tantalum vanadium oxide (TaVO$_{5}$) (space group Pm) (at p = 20 GPa) was studied in r²SCAN, where its harmonic mean of the directional hole effective masses equals 1.783 mₑ. Within LDA, ordered Sc$_{0.25}$Ga$_{0.75}$N (space group P$\bar{6}$m2) (at p = 4.5 GPa) is found to have a V/N of 11.1 Å^3/atom. Within PBEsol, Fe$_{2}$CoPt intermetallic (space group Pmmm) is found to have a magnetic moment per atom of 1.80 μB per atom. anatase TiO2 (space group I41/amd) (+2% biaxial strain in the (001) plane) was studied in r2SCAN+D3(BJ), where its E$_{strained}$ − E$_{unstrained}$ equals 8.757 meV/atom and its average of the two in-plane principal stresses (tension taken as positive) equals 6.268 GPa. Within PBE, Al$_{4}$In$_{3}$P$_{5}$As$_{2}$ (space group Cm) (+2.4% shear, axes [001] and [010]) is found to have a mean nearest-neighbour (NN) spacing of 2.442 angstrom, a d$_{min}$(Al–first shell) of 2.384 angstrom and a longest Al–neighbour distance in the first coordination sphere of 2.480 angstrom. Within PBEsol, barium zirconium tin oxide (Ba$_{2}$ZrSnO$_{6}$) (space group P4/mmm) is found to have an elastic stiffness coefficient c$_{33}$ of 308.4 GPa, an elastic stiffness coefficient c$_{44}$ of 88.92 GPa, a Voigt-Reuss-Hill Poisson ratio ν$_{VRH}$ of 0.245, a longitudinal sound speed in the polycrystalline material of 6.531 km s⁻¹, a transverse sound velocity v$_{t}$ of the polycrystalline aggregate of 3.794 km s⁻¹ and a θ$_{D}$ from elastic constants of 515.9 K. Within vdW-DF-cx, ordered Cs$_{0.5}$Rb$_{0.5}$Cl (space group P$\bar{3}$m1) (under biaxial strain of +2% in the (0001) plane) is found to have an E$_{strained}$ − E$_{unstrained}$ of 2.452 meV/atom and an average of the two in-plane principal stresses (tension taken as positive) of 0.502 GPa. Within PBE, vanadium tantalum oxide (VTaO$_{4}$) (space group P$\bar{4}$m2) (remark: doubtful: so small a gap may close between the k-points) is found to have a calculated energy gap of 0.08 eV. Measurements on unstrained AlSb (F-43m) find a band gap of 1.63 eV (300 K). Within PBEsol, B3 AlSb (-2.4% uniaxial deformation along [110], cell otherwise fixed) is found to have a calculated energy gap of 0.94 eV. Within LAK, ruthenium cobalt nickel silicide (RuCo$_{2}$NiSi$_{8}$) (space group Cmmm) is found to have a calculated energy gap of 0.00 eV. Within PET-OMat-S (machine-learned potential), Ca2FeNiO6 (space group P4/mmm) is found to have an elastic stiffness coefficient c$_{44}$ of 51.78 GPa. cesium hexachlororuthenate (space group Fm-3m) was studied in PET-OMat-S (machine-learned potential), where its Voigt–Reuss–Hill shear modulus equals 5.78 GPa, its VRH-averaged elastic modulus E equals 14.53 GPa, its elastic stiffness coefficient c$_{11}$ equals 15.88 GPa, its elastic stiffness coefficient c$_{12}$ equals 7.04 GPa, its elastic stiffness coefficient c$_{44}$ equals 6.91 GPa and its Voigt-Reuss-Hill Poisson ratio ν$_{VRH}$ equals 0.257. Within PBEsol, KNbO3 (space group Pm-3m) (remark: doubtful) is found to have a min. optical phonon freq. at Γ (imag. as negative) of -189.7 cm^-1. ScBAlN$_{3}$ (space group P3m1) was studied in PBEsol (remark: doubtful: the gap is so narrow that the bands may be inverted), where its harmonic mean of the directional hole effective masses equals 0.471 mₑ. ordered Sn$_{0.5}$Ge$_{0.5}$ (space group P6$_{3}$mc) was studied in PBE (remark: doubtful), where its near-Fermi-level density of states (DOS, window half-width ≈ 0.2 eV) equals 0.037 states/eV per atom. Experimentally, unstrained Ba2CoMoO6 (Fm-3m) has a volume of 13.22 Å³/atom (diffraction). Ba2CoMoO6 (space group Fm-3m) (-1% biaxial strain in the (001) plane) was studied in r²SCAN (remark: doubtful: the cells may differ in a second way, such as a distortion that only some of them made, so their differences needn't come from the stated change), where its V/N equals 13.2 Å^3/atom.